Task: estimate the PET-MAD-S 1.6 (machine-learned potential) result for alpha-B in R-3m.
Answer: atomic volume 7.1 Å³ per atom
Measurements on it find a volume of 7.32 Å³/atom (diffraction).

Task: estimate the PET-OMat-S (machine-learned potential) result for Fe2MnPd3Ni2 in Amm2 (remark: not the ground state).
Answer: atomic volume 13.4 Å³ per atom

Q: What does GGA-PBEsol give for Pb2ZrTiO6 in R3m?
A: The atomic volume is 13.3 Å³ per atom.

Q: What does PBE+U give for TiO2 in Fd-3m (+1.2% isotropic strain within the (001) plane)?
A: The atomic volume is 25.8 Å³ per atom.
Experimentally, unstrained TiO2 (P42/mnm) has a volume of 10.40 Å³/atom (diffraction).